DFT results

Within TM, In substituting for Al in YAlO3 (space group Pnma) (12.5% In) is found to have a calculated widest gap near the Fermi level of 5.667 eV and a calculated gap between filled and empty levels of 5.667 eV. Within r2SCAN+D3(BJ), a neutral sulfur vacancy (V_S) (site 4 of 4) in trigonal ZrSSe (space group No. 156) (36 atoms/cell) is found to have a calculated widest gap near the Fermi level of 0.234 eV. When undoped ZrSSe (alloy, P-3m1) is measured, the band gap is 1.32 eV (optical absorption). Neutral antisite arsenic on the gallium sublattice (As_Ga) (site 2 of 2) in monoclinic Ga2In6As7Sb (space group No. 8) (48 atoms/cell) was studied in r2SCAN0, where its calculated widest gap near the Fermi level equals 0.377 eV and its calculated gap between filled and empty levels equals 0.377 eV. Pb substituting for In in Sc3In2AlN6 (space group P2/m) (1 in 4) was studied in HSE06, where its calculated widest gap near the Fermi level equals 0.271 eV and its calculated gap between filled and empty levels equals 0.000 eV. A substitutional selenium impurity at the tellurium site (Se_Te) (site 1 of 2) in trigonal Zn3CdS2Te2 (space group No. 156) (1/8 substitution) was studied in HSE06, where its calculated widest gap near the Fermi level equals 1.363 eV and its calculated gap between filled and empty levels equals 1.363 eV. orthorhombic CuGd2RbS4 (space group No. 63) was studied in HSE06, where its calculated widest gap near the Fermi level equals 1.613 eV, its calculated gap between filled and empty levels equals 1.613 eV and its largest spin moment on one atom equals 7.006 μB. NaAgV2O4F4 (space group P2/c) was studied in N12, where its calculated widest gap near the Fermi level equals 1.817 eV and its calculated gap between filled and empty levels equals 1.817 eV. Within GW (G0W0@r2SCAN), a neutral chlorine vacancy (V_Cl) in orthorhombic Li3ClI2 (space group No. 44) (30 atoms/cell) is found to have a calculated widest gap near the Fermi level of 2.818 eV and a calculated gap between filled and empty levels of 2.457 eV. Within r2SCAN0, Na substituting for Li in LiCl2 (space group P-1) (1 in 8) (remark: doubtful: it relaxed to a cell whose proportions differ from the given one's by over 8%) is found to have a calculated widest gap near the Fermi level of 5.303 eV and a calculated gap between filled and empty levels of 5.303 eV. A neutral Sc-on-Sb antisite (site 3 of 3) in ScSb3Se6 (space group P1) (30-atom cell) was studied in CAM-B3LYP, where its calculated widest gap near the Fermi level equals 2.937 eV and its calculated gap between filled and empty levels equals 2.937 eV. Within PBEsol0, the neutral oxygen self-interstitial (O_i) in pseudobrookite-type Ti2FeO5 (48 atoms/cell) (remark: doubtful) is found to have a calculated widest gap near the Fermi level of 1.367 eV. A substitutional tellurium impurity at the selenium site (Te_Se) (site 7 of 7) in triclinic PtSn3SSe7 (space group No. 1) (1/14 substitution) was studied in evGW@r2SCAN (remark: doubtful), where its calculated widest gap near the Fermi level equals 0.683 eV and its calculated gap between filled and empty levels equals 0.683 eV.